Calculated properties

* CuI [P-3m1]: PBE+D3(BJ) atomic volume 25.8 Å^3/atom; vs experimental value: CuI (F-43m): volume = 27.74 Å³/atom (diffraction)
* orthorhombic Ag<sub>2</sub>Cu<sub>2</sub>Al [Immm, no. 71]: PBE atomic volume 15.0 Å^3/atom
* GeSi2 [Imm2]: GW (G₀W₀@PBE) calculated band gap 1.01 eV
* hexagonal AlB<sub>5</sub>N<sub>6</sub> [P-62m, no. 189]: GFN1-xTB (tight binding) calculated band gap 2.21 eV
* PdIr [R-3m], -1.2% biaxial strain in the (0001) plane: PW91 N(E) within ~0.2 eV of E<sub>F</sub> 1.229 states/eV per atom, Fermi velocity averaged over the Fermi surface 4.081 10⁵ m/s
* orthorhombic Au<sub>4</sub>PbSiP<sub>4</sub> [Amm2, no. 38]: vdW-DF2 atomic volume 23.3 Å^3/atom
* CdCl2 [R-3m]: HSE06@PBE calculated band gap 4.72 eV; vs experimental value: band gap = 6.4 eV (single crystal, near-normal-incidence reflectance)
* rhombohedral IGZO (InGaZnO<sub>4</sub>) [R3m, no. 160], +2.4% isotropic strain within the (0001) plane: PET-OMAD-S (machine-learned potential) energy relative to the unstrained structure 10.31 meV/atom, mean in-plane normal stress in the tension-positive convention 5.611 GPa
* hexagonal manganese diboride (MnB<sub>2</sub>) [P6/mmm, no. 191], at 5 GPa: PBEsol N(E) within ~0.4 eV of E<sub>F</sub> 0.273 states/eV per atom, largest local spin magnetic moment μ<sub>spin</sub> 2.111 μB; vs experimental value: MnB2 (P6/mmm) at ambient pressure: ordered moment = 2.6 μB (for Mn, by neutron diffraction)
* rhombohedral PbSnS<sub>3</sub> [R3m, no. 160]: PET-OMat-S (machine-learned potential) (remark: without LO-TO splitting) highest phonon wavenumber at q = 0 (without LO–TO splitting) 314 1/cm
* orthorhombic NaTlZn<sub>2</sub>F<sub>6</sub> [Pmm2, no. 25]: HSE06@PBE calculated direct gap E<sub>g</sub>,dir 5.665 eV
* cubic BST50 (BaSrTi<sub>2</sub>O<sub>6</sub>) [Fm-3m, no. 225]: rigid-ion Morse (force field) lowest zone-center optical phonon frequency (negative if imaginary) 131.6 1/cm
* rhombohedral Mg<sub>2</sub>GeSiO<sub>6</sub> [R3, no. 146]: PBE hole effective mass (harmonic mean over directions) 2.224 m0
* gallium antimonide-I: GW (G₀W₀@PBE) calculated band gap 1.00 eV; vs experimental value: band gap = 0.72 eV (sphalerite)
* Sr [C2/m]: r²SCAN (remark: doubtful: differences from other cells or methods may come from unequal k-meshes, smearings or other settings) modulus of rigidity (Hill average) 6.12 GPa, Young's modulus (Voigt–Reuss–Hill average) 15.79 GPa; vs experimental value: Sr (Fm-3m): shear modulus = 6.08 GPa; Sr (α (A1), Fm-3m): Young's modulus = 15.7 GPa (298 K)
* cubic CdBe<sub>3</sub>Te<sub>4</sub> [P-43m, no. 215]: SevenNet-l3i5 (machine-learned potential) E<sub>f</sub> -0.36 eV/atom
* tetragonal silicon disulfide, in the unit cell of GeS<sub>2</sub>: PBEsol calculated band gap 3.09 eV
* marcasite-type iron diselenide: GW (G₀W₀@PBE) calculated band gap 0.64 eV; vs experimental value: band gap = 0.9 eV
* monoclinic Au<sub>3</sub>In<sub>2</sub>Sn [C2/m, no. 12]: PBEsol N(E) within ~0.2 eV of E<sub>F</sub> 0.295 states/eV per atom
* tetragonal ordered Mg<sub>0.2</sub>Zn<sub>0.8</sub>O [I-4m2, no. 119]: rigid-ion Morse (force field) atomic volume 11.7 Å^3/atom
* antifluorite potassium telluride: PET-MAD-S 1.6+D3(BJ) (machine-learned potential) atomic volume 43.9 Å^3/atom; vs experimental value: volume = 45.15 Å³/atom (diffraction)
* Bi2Ga2AlN5 [I-4m2]: PBEsol (remark: doubtful) electronic density of states at the Fermi level N(E<sub>F</sub>) 0.155 states/eV per atom
* 2H-aluminium phosphide, at 1.5 GPa: PBE0@PBE calculated band gap 3.31 eV; vs experimental value: AlP (F-43m) at ambient pressure: band gap = 2.45 eV (300 K, indirect absorption edge)
* tetragonal ZrSiC<sub>2</sub> [P-4m2, no. 115]: PBEsol atomic volume 13.1 Å^3/atom
* tetragonal NaAuCl<sub>2</sub> [P4/mmm, no. 123]: PET-OMat-S (machine-learned potential) lowest zone-center optical phonon frequency (negative if imaginary) 35.02 1/cm
* cubic Li<sub>2</sub>Pb [Fd-3m, no. 227]: PBE E<sub>f</sub> -0.15 eV/atom
* CeIr5 [P6/mmm]: r²SCAN atomic volume 17.3 Å^3/atom; vs experimental value: volume = 17.43 Å³/atom (diffraction)
* Al2NP [R3m], +2.4% biaxial strain in the (0001) plane: LDA energy relative to the unstrained structure 11.03 meV/atom, mean in-plane normal stress in the tension-positive convention 5.154 GPa
* monoclinic Bi<sub>2</sub>FeAlO<sub>6</sub> [C2/m, no. 12]: SCAN N(E) within ~0.2 eV of E<sub>F</sub> 0.250 states/eV per atom, spin polarisation near the Fermi level -56.71 %
* orthorhombic ordered Sc<sub>0.5</sub>In<sub>0.5</sub>N [Pmmm, no. 47]: revPBE conduction-band effective mass 0.33 m0
* monoclinic Cd<sub>4</sub>SiS<sub>6</sub> [Cc, no. 9], [010], [001] shear strain component = +4.5%: PBEsol conduction-band effective mass 0.18 m0
* rhombohedral ordered AlAs<sub>0.5</sub>Sb<sub>0.5</sub> [R3m, no. 160], [1-100], [0001] shear strain component = +1.5%: PBE+D3(BJ) calculated direct gap E<sub>g</sub>,dir 0.479 eV